When α-silver antimony disulfide (C2/c, monoclinic) (-2.4% isotropic strain within the (100) plane) is calculated with DFT-PBEsol, the average volume per atom is 21.7 Å³ per atom. Experiment gives unstrained AgSbS2 (C2/c) a volume of 23.17 Å³/atom (diffraction).
We ran DFT-PBEsol on B<sub>4</sub>Co<sub>3</sub>Fe (Pm, monoclinic) (uniaxially strained by -2.25% along [010]) and found that its average volume per atom is 7.5 Å³ per atom.
When Ge<sub>3</sub>S<sub>4</sub>Te<sub>2</sub> (P3m1, trigonal) (+0.5% isotropic strain within the (0001) plane) is calculated with r2SCAN+D3(BJ), the average volume per atom is 22.4 Å³ per atom.
When carbon bisulfide (P4<sub>2</sub>/mnm, tetragonal) is calculated with HSE06+D3, the average volume per atom is 31.0 Å³ per atom.
When AgBaFeNaO<sub>8</sub>V<sub>2</sub> (P3m1, trigonal) (-1% isotropic strain within the (0001) plane) is calculated with DFT-PBEsol, the average volume per atom is 12.5 Å³ per atom.
When Ge<sub>2</sub>SSnTe<sub>2</sub> (P-3m1, trigonal) is calculated with MS2, the average volume per atom is 25.0 Å³ per atom.
We ran DFT-r2SCAN on BaPb<sub>3</sub>Pt (I4mm, tetragonal) and found that its average volume per atom is 30.1 Å³ per atom.
We ran PET-MAD-S 1.6 (machine-learned potential) on ordered Sn<sub>0.5</sub>Ge<sub>0.5</sub>Se (C2/m, monoclinic) and found that its average volume per atom is 24.9 Å³ per atom.
When MgO<sub>2</sub>Sc<sub>6</sub>Zn (Fm-3m, cubic) (+0.8% isotropic strain within the (110) plane) is calculated with DFT-HSE06, the average volume per atom is 17.4 Å³ per atom.
We ran PET-OMAD-S (machine-learned potential) on Au<sub>2</sub>BiK<sub>4</sub>P (Amm2, orthorhombic) (uniaxially strained by -1% along [100]) and found that its average volume per atom is 31.2 Å³ per atom.
When H<sub>6</sub>PdRb<sub>2</sub> (Fm-3m, cubic) (-1% isotropic strain within the (001) plane) is calculated with DFT-HSE06, the average volume per atom is 17.3 Å³ per atom.
When B-ditantalum pentoxide (uniaxially strained by +1.5% along [100]) is calculated with TM, the average volume per atom is 12.1 Å³ per atom. As measured, unstrained Ta2O5 (Pmmm) has a volume of 12.73 Å³/atom (diffraction).
When AtIn (Fm-3m, cubic) is calculated with DFT-r2SCAN, the average volume per atom is 44.2 Å³ per atom.
We ran DFT-PBEsol on L12 Fe<sub>3</sub>Ge and found that its average volume per atom is 11.5 Å³ per atom. Measurements on Fe3Ge (P63/mmc) find a volume of 12.21 Å³/atom (diffraction).
We ran HISS on CoNb (R-3m, rhombohedral) and found that its average volume per atom is 15.5 Å³ per atom.
We ran DFT-r2SCAN on CuFe<sub>2</sub>Hf<sub>3</sub> (P4/mmm, tetragonal) and found that its average volume per atom is 15.6 Å³ per atom.